First-principles data

Sb₄S₃Se₃ in Pm / r2SCAN+D3(BJ) / lattice constant a 11.33 angstrom / lattice constant b 3.912 angstrom / c-axis lattice parameter 11.77 angstrom
C14 Mg₂Y, strontium on the yttrium site (Sr_Y), dopant: Sr, 8.33% / DFT (PBEsol) / lattice constant a 6.031 angstrom / c-axis lattice parameter 9.797 angstrom / mean dopant-site bond length (CN = 16) 3.624 angstrom / ΔV_atom/V_atom 1.492 %
Ga₂AlP₂As in P3m1 / DFT (r2SCAN) / lattice constant a 3.909 angstrom / c-axis lattice parameter 9.574 angstrom
TaNbAsP in Pmm2, titanium on the niobium site (Ti_Nb) (next to 6 P), dopant: Ti, 12.5% / DFT (PBE) / lattice constant a 3.392 angstrom / lattice constant b 3.401 angstrom / c-axis lattice parameter 11.63 angstrom / mean dopant-site bond length (CN = 6) 2.546 angstrom / ΔV_atom/V_atom -0.107 %
B3 aluminum phosphide, arsenic on the phosphorus site (As_P), 1 in every 16 substituted / DFT (PBEsol) / lattice constant a 5.484 angstrom / mean dopant-site bond length (CN = 4) 2.437 angstrom / ΔV_atom/V_atom 0.695 %
CoAl₃ in Pm3̄m / DFT (PBEsol) / lattice constant a 3.768 angstrom / mass density 4.343 g/cm3 / nearest-neighbor distance averaged over all atoms 2.664 angstrom / shortest interatomic contact 2.664 angstrom
YScInN₃, (110) thin film, slab thickness of about 10 Å / DFT (PBE) / lattice constant a 4.731 angstrom / lattice constant b 14.18 angstrom / nearest-neighbor distance averaged over all atoms 2.258 angstrom / thickness t measured between outermost atomic centres 7.198 angstrom
PtSeTe in P3m1 / DFT (PBE) / lattice constant a 3.950 angstrom / c-axis lattice parameter 5.233 angstrom
LaNi2P2 in I4/mmm / DFT (PBE) / lattice constant a 4.010 angstrom / c-axis lattice parameter 9.652 angstrom [lab value: a = 4.007, c = 9.632 Å (295 K, X-ray diffraction)]
IrCuAl₄ in R3̄m / DFT (PBE) / lattice constant a 4.133 angstrom / c-axis lattice parameter 20.34 angstrom
NdPd2Si2 in I4/mmm, Zn substituting for Pd, under +1.6% of biaxial strain in the (001) plane, 25% Zn / DFT (PBEsol) / lattice constant a 4.203 angstrom / c-axis lattice parameter 9.908 angstrom / mean dopant-site bond length (CN = 4) 2.495 angstrom / ΔV_atom/V_atom 0.242 %
Sn2S3Te in R-3m, As substituting for S, 1 in 12 / DFT (PBEsol) / lattice constant a 7.714 angstrom / c-axis lattice parameter 17.48 angstrom / mean dopant-site bond length (CN = 3) 2.748 angstrom / ΔV_atom/V_atom 0.902 %
Fe₆PtNi in Fm3̄m, palladium on the nickel site (Pd_Ni), 1 in every 4 substituted / DFT (PBE) / lattice constant a 7.375 angstrom / mean dopant-site bond length (CN = 12) 2.664 angstrom / ΔV_atom/V_atom 1.186 %
MnCoSn in P63/mmc / DFT (PBEsol) / lattice constant a 4.299 angstrom / c-axis lattice parameter 5.249 angstrom / mass density 9.192 g/cm3 / nearest-neighbor distance averaged over all atoms 2.530 angstrom / shortest interatomic contact 2.482 angstrom [lab value: a = 4.258, c = 5.36 Å (Ni2In type, 295 K, X-ray powder diffraction), density = 9.17 g/cm³ (Ni2In type, 295 K, X-ray density, X-ray powder diffraction)]
gold (Au) in Fm3̄m, manganese substitutional (Mn_Au), 1 in every 27 substituted / DFT (PBEsol) / lattice constant a 4.096 angstrom / mean dopant-site bond length (CN = 12) 2.864 angstrom / ΔV_atom/V_atom -0.505 %
VNbN2 in Cmc21 / DFT (PBEsol) / lattice constant a 5.489 angstrom / lattice constant b 5.675 angstrom / c-axis lattice parameter 4.921 angstrom / mass density 7.447 g/cm3 / nearest-neighbor distance averaged over all atoms 2.113 angstrom / shortest interatomic contact 2.110 angstrom
HfZrS3Se in P3m1, Br substituting for S (site 1 of 3), 1 in 12 / PBE+D3(BJ) / lattice constant a 3.638 angstrom / c-axis lattice parameter 11.79 angstrom / mean dopant-site bond length (CN = 3) 2.778 angstrom / ΔV_atom/V_atom 0.958 %
hydrophilite (calcium chloride) / DFT (r2SCAN) / lattice constant a 6.241 angstrom / lattice constant b 6.494 angstrom / c-axis lattice parameter 4.158 angstrom / mass density 2.187 g/cm3 / nearest-neighbor distance averaged over all atoms 2.745 angstrom / shortest interatomic contact 2.745 angstrom [lab value: a = 6.24, c = 4.2 Å (on the paper's own axes), density = 2.15 g/cm³ (given as specific gravity)]
CsZnBP₂O₈ in P1̄, germanium on the phosphorus site (Ge_P) (site 2 of 2), 1 in every 4 substituted / DFT (LDA) / lattice constant a 7.532 angstrom / lattice constant b 7.600 angstrom / c-axis lattice parameter 7.931 angstrom / mean dopant-site bond length (CN = 4) 1.744 angstrom / ΔV_atom/V_atom 2.220 %
Zr₃Ti₄PdSi₈ in Pm, scandium on the titanium site (Sc_Ti) (site 1 of 4), dopant: Sc, 12.5% / DFT (PBE) / lattice constant a 8.531 angstrom / lattice constant b 3.707 angstrom / c-axis lattice parameter 8.596 angstrom / mean dopant-site bond length (CN = 7) 2.732 angstrom / ΔV_atom/V_atom 1.095 %
Pb₂SeS in C2/m / DFT (PBEsol) / lattice constant a 7.353 angstrom / lattice constant b 4.246 angstrom / c-axis lattice parameter 7.353 angstrom / mass density 8.063 g/cm3 / nearest-neighbor distance averaged over all atoms 2.983 angstrom / average distance between Se and its 6 nearest neighbours 3.042 angstrom
glaserite K3NaS2O8, Rb substituting for K (20-fold site), 1 in 9 / DFT (PBEsol) / lattice constant a 5.686 angstrom / c-axis lattice parameter 7.332 angstrom / average distance from the dopant site to its nearest neighbor 2.675 angstrom / ΔV_atom/V_atom 1.190 %
Al₃Ag in Pm3̄m / DFT (PBE) / lattice constant a 4.079 angstrom
dicopper antimonide (Cu₂Sb) in P4/nmm / DFT (r2SCAN) / lattice constant a 4.001 angstrom / c-axis lattice parameter 6.056 angstrom [lab value: a = 3.99, c = 6.09 Å (Cu2Sb type)]
siderite (iron carbonate) in R3̄c, boron on the carbon site (B_C), dopant: B, 12.5% / DFT (r2SCAN) / lattice constant a 4.684 angstrom / c-axis lattice parameter 15.10 angstrom / mean dopant-site bond length (CN = 3) 1.378 angstrom / ΔV_atom/V_atom -0.221 %
6H-ZnS in P63mc / DFT (r2SCAN) / lattice constant a 3.809 angstrom / c-axis lattice parameter 18.68 angstrom [lab value: a = 3.82, c = 18.72 Å (6H)]
GeTi₃O₈ in C2/m / DFT (r2SCAN) / lattice constant a 9.092 angstrom / lattice constant b 5.881 angstrom / c-axis lattice parameter 4.551 angstrom
TiSi₃O₈ in Immm, fluorine on the oxygen site (F_O) (site 2 of 3), 1 in every 24 substituted / DFT (PBEsol) / lattice constant a 5.588 angstrom / lattice constant b 5.981 angstrom / c-axis lattice parameter 6.197 angstrom / mean dopant-site bond length (CN = 3) 1.994 angstrom / ΔV_atom/V_atom 0.548 %
Mg₂SSe in P4/mmm / DFT (r2SCAN) / lattice constant a 3.773 angstrom / c-axis lattice parameter 5.330 angstrom / mass density 3.494 g/cm3 / nearest-neighbor distance averaged over all atoms 2.665 angstrom / shortest interatomic contact 2.665 angstrom
Ge₅SiN₈ in Pm, antimony on the germanium site (Sb_Ge) (site 2 of 5), 1 in every 10 substituted / DFT (PBEsol) / lattice constant a 8.069 angstrom / lattice constant b 3.099 angstrom / c-axis lattice parameter 7.926 angstrom / mean dopant-site bond length (CN = 4) 2.048 angstrom / ΔV_atom/V_atom 2.299 %
CuGaSSe in Cc, chlorine on the sulfur site (Cl_S), in-plane biaxial strain of +0.75%, (001)-oriented ({001} in the tetragonal setting), 1 of 8 sites doped / DFT (PBE) / lattice constant a 7.865 angstrom / lattice constant b 7.868 angstrom / c-axis lattice parameter 6.795 angstrom / mean dopant-site bond length (CN = 4) 2.696 angstrom / ΔV_atom/V_atom 2.276 %
palladium diarsenide (PdAs₂) in I4/mmm / PBE+D3(BJ) / lattice constant a 2.990 angstrom / c-axis lattice parameter 11.41 angstrom / mass density 8.347 g/cm3 / nearest-neighbor distance averaged over all atoms 2.707 angstrom / mean layer spacing 5.704 angstrom [lab value: PdAs2 (Pa-3): density = 7.9 g/cm³]